First-principles data

| formula | space group | functional | result | measured |
|---|---|---|---|---|
| NiAs-type MnSe | P6₃/mmc, No. 194 | HSE06 | average altermagnetic spin splitting (HSE06) 0.282 eV | - |
| BiKSe₂ | P6₃/mmc, No. 194 | r²SCAN+rVV10 | volume 30 A^3/atom | BiKSe2 (R-3m): volume = 30.22 Å³/atom (298 K, diffraction) |